Li3NbO4 (C2/m): calculated and measured properties

Volume: calculated: DFT-PBEsol 9.206 Å³/atom; AM05 9.36 Å³/atom; optPBE-vdW 9.515 Å³/atom; DFT-HSE06 9.289 Å³/atom; DFT-r2SCAN 9.289 Å³/atom; HISS 9.199 Å³/atom; MACE-MPA-0+D3(BJ) (machine-learned potential) 9.367 Å³/atom; MACE-MPA-0 (machine-learned potential) 9.773 Å³/atom; DFT (LDA) 8.92 Å³/atom; WC 9.335 Å³/atom | expt.: 9.39 Å³/atom (20 K, diffraction)